W₃ReS₆Se₂ (P3m1); PBE+D3(BJ); formation energy -0.7 eV per atom
CdZnTe₂ (P-4m2); PBE+D3(BJ); V/N 32 Å³ per atom
Hg₂STe (P3m1), -1% (0001) biaxial strain; PET-MAD-S 1.6 (machine-learned potential); strain energy 1.396 meV atom⁻¹; direction-averaged in-plane stress σ_ip (positive for tension) -0.733 GPa
B2 TiCu (Pm-3m), started as P4/mmm; PBE; V/N 15 Å³ per atom [observed: TiCu (P4/mmm): volume = 14.08 Å³/atom (diffraction)]
Sc₃GaAl₂N₆ (Cm); MACE-MPA-0 (machine-learned potential); lowest zone-center optical phonon frequency (negative if imaginary) 88.19 cm^-1
In₂SbAs (P-4m2); SevenNet-l3i5 (machine-learned potential); isotropic shear modulus μ (Hill approximation) 16.13 GPa; Young's modulus (Voigt–Reuss–Hill average) 42.82 GPa; elastic tensor component C11 65.64 GPa; elastic tensor component C12 25.15 GPa; elastic tensor component C13 32.91 GPa; elastic tensor component C33 58.49 GPa
Na2EuCP2 (P21/c); PBE+U; formation energy -0.2 eV per atom
vacancy-ordered double perovskite Cs₂TeCl₆ (Fm-3m), ε_[110] = -2.4%, uniaxial; PBE; strain energy 1.415 meV atom⁻¹; uniaxial stress σ (positive in tension) -0.352 GPa
Ge₂Au₂Te₅ (P-3m1), ordering with P-3m1 symmetry, 29% of pairs unlike; PET-MAD-S 1.6 (machine-learned potential); V/N 26 Å³ per atom
Cd3BiNAs2 (P-6m2), at 6 GPa; CHGNet 0.3.0 (machine-learned potential) (remark: doubtful: it relaxed to a cell whose proportions differ from the given one's by over 8%); V/N 24 Å³ per atom
Be4EuZn4Al4 (C2/m); PBE+U; lattice parameter a 10.05 Å; lattice parameter b 8.612 Å; cell length c 5.427 Å; β (conventional cell) 121.1 °
BiFeO₂S (Pmm2); rev-vdW-DF2; magnetization M 0.7 μ_B/atom
HfTiSi₄ (Amm2), -3.6% (010) biaxial strain; PBE; first-shell Hf bond distance (max.) 2.978 Å; out-of-plane strain normal to (010) 2.810 %
MgZnHf₂O₆ (R3); PBEsol; V/N 11 Å³ per atom
TiWC₂ (Pmm2); AM05; electronic density of states near the Fermi level (within about 0.2 eV) 0.836 states/eV per atom; mean magnitude of the group velocity on the Fermi surface 2.655 10⁵ m/s
GeFe₂O₄ (I4₁/amd); r2SCAN; magnetization M 0.0 μ_B/atom
AlN (P63/mmc), started as NiAs type; HSE06@PBE; calculated energy gap 6.1 eV [observed: AlN (phase not stated): band gap = 6.2 eV (extrapolated to 0 K, Varshni fit)]
RuCo₂PtSi₈ (Pmmm); PBE (remark: doubtful: it includes the strain energy of another functional's geometry); formation energy -0.4 eV per atom
InGaSSe (P-6m2); MACE-MPA-0+D3(BJ) (machine-learned potential); incompressibility 28 GPa
Ge₂Sc₂SeTe₄ (Cm); PBEsol; V/N 27 Å³ per atom
BaSrTi2O6 (P4/mmm), -0.75% biaxial strain in the (001) plane; LDA; V/N 12 Å³ per atom
VMo₃S₈ (Imm2); PBE+D3(BJ); V/N 17 Å³ per atom
Sn₂SSe, free-standing 2D crystal, uniaxial strain of +3.2% in the sheet plane, transverse to the shortest primitive vector, no Poisson relaxation; HSE06@PBE; CBM depth below vacuum 3.2 eV
MnFePtNi₅ (P4/mmm), -3% (100) biaxial strain; PBEsol; cell length c 6.890 Å; ρ 11.20 g/cm³; nearest-neighbor distance averaged over all atoms 2.430 Å; minimum distance from Mn to its nearest neighbors 2.423 Å; first-shell Mn bond distance (max.) 2.542 Å; out-of-plane strain normal to (100) 3.348 %
WMoO2S2 (P-6m2), +2% biaxial strain in the (0001) plane, other dimensions held; PBE+D3(BJ); electronic density of states near the Fermi level (within about 0.2 eV) 0.138 states/eV per atom; strain energy 13.59 meV atom⁻¹; direction-averaged in-plane stress σ_ip (positive for tension) 7.606 GPa
TaNbP₄ (Cm), ε_[100] = +3.6%, uniaxial; AM05; strain energy 20.71 meV atom⁻¹; uniaxial stress σ (positive in tension) 11.66 GPa
SbAl₃N₂P₂ (Pm), at a pressure of 20 GPa; PBEsol; lattice parameter a 4.912 Å; lattice parameter b 2.993 Å; cell length c 6.836 Å; ρ 4.840 g/cm³; nearest-neighbor distance averaged over all atoms 1.966 Å; mean first-shell distance at the Al site 1.835 Å
Li₂CoOF₃ (C2/m); PBE+U; maximum local spin moment 3.030 μB
Cd2MnTe3 (Cm); PBEsol; lattice parameter a 7.771 Å; lattice parameter b 4.527 Å; cell length c 10.99 Å; ρ 5.691 g/cm³; nearest-neighbor distance averaged over all atoms 2.730 Å; β (conventional cell) 90.02 °
AlGa2N3 (Imm2), +1.5% biaxial strain in the (001) plane; PBE+D3(BJ); calculated min. direct gap 2.360 eV [observed: AlGa2N3 (alloy, P63mc): band gap = 4.09 eV (film, photoluminescence peak)]
rock-salt ZrC (Fm-3m); PBEsol; elastic tensor component C44 156.6 GPa; Poisson's ratio (Voigt–Reuss–Hill average) 0.207; v_L (polycrystal) 8.325 km s⁻¹; polycrystalline transverse sound velocity 5.059 km s⁻¹; elastic Debye temperature θ_D 713.7 K [observed: C44 = 159.3 GPa (cubic, single crystal, 298 K), Poisson's ratio = 0.2 (single crystal, 298 K), longitudinal speed of sound = 8.24 km/s (298 K), Debye temperature = 700 K (from elastic constants, per gram-atom basis, average or preferred value)]
wurtzite CdSe (P63mc); PBE; harmonic average of the effective mass of holes over crystal directions 0.199 m0 [observed: hole mass = 0.6 m_e (density-of-states)]